When tetragonal Co5Fe4(310) surface [I4/mmm] is calculated with r²SCAN, the work function is 4.07 eV.
When orthorhombic Al3Pd17Fe10(001) surface [Cmmm] is calculated with the study of adsorption in BEEF-vdW (on RPBE's structures), the BEEF-vdW error estimate for E_ads(O) is 0.39 eV.
When BaCoGaGe2 [I4mm] is calculated with r²SCAN, the modulus of rigidity (G) is 28 GPa and the Young's modulus is 73 GPa.
When monoclinic Zr3MgYN5(100) surface [C2/m] (slab: large) is calculated with r²SCAN, the r2SCAN-calculated hydrogen adsorption energy ΔE_H is -0.29 eV.
We ran r²SCAN on beta-AlLiO2 and found that its density is 2.72 g/cc, its E_hull (compound itself excluded from the hull) is 8 meV/atom and its cohesion energy is 5.67 eV per atom. Experimentally, AlLiO2 (Pna21) has a density of 2.685 g/cm³ (β, orthorhombic).
We ran DD-r²SCANH with spin-orbit coupling on BiSc3(BO3)4 [R3] and found that its computed band-gap energy is 5.50 eV.
We ran r²SCAN on a neutral Pt vacancy in Pt11Ge6 [P-4m2] (Pt-rich) and found that its defect formation energy is 1.02 eV.
When rhombohedral In2Se2S [R3m] is calculated with r²SCAN+rVV10, the mean atomic volume is 26.5 Å^3/atom.
We ran r²SCAN on orthorhombic GaY3C [Pnma] and found that its density is 5.09 g/cc, its cohesion energy is 5.18 eV per atom and its total DOS at the Fermi energy is 0.06 per eV per atom.
When rhombohedral Ni9K2B6 [R-3c] is calculated with r²SCAN, the compression modulus is 146 GPa.
When Ag6SiO4(SO4) [I41/amd] is calculated with r²SCAN, the mean atomic volume is 13.6 Å^3/atom. In experiments on it, the volume is 13.75 Å³/atom (diffraction).
When orthorhombic NbTaC [Pnma] is calculated with r²SCAN, the density is 11.35 g/cc, the E_hull (compound itself excluded from the hull) is 10 meV/atom, the cohesion energy is 7.98 eV per atom and the total DOS at the Fermi energy is 0.25 per eV per atom.
When rhombohedral VAlO3 [R-3] is calculated with r²SCAN+U, the formation energy from the elements is -2.93 eV per atom.
When MgAl2S4 [Pnma] is calculated with HSE, the magnetization M is 0.00 μB/atom.
We ran r²SCAN on monoclinic La2Ba3GeS4(20-1) surface [Cm] and found that its surface formation energy is 0.49 J/m^2.
When hexagonal AlHf2(21-30) surface [P63/mmc] is calculated with r²SCAN, the work function is 4.00 eV.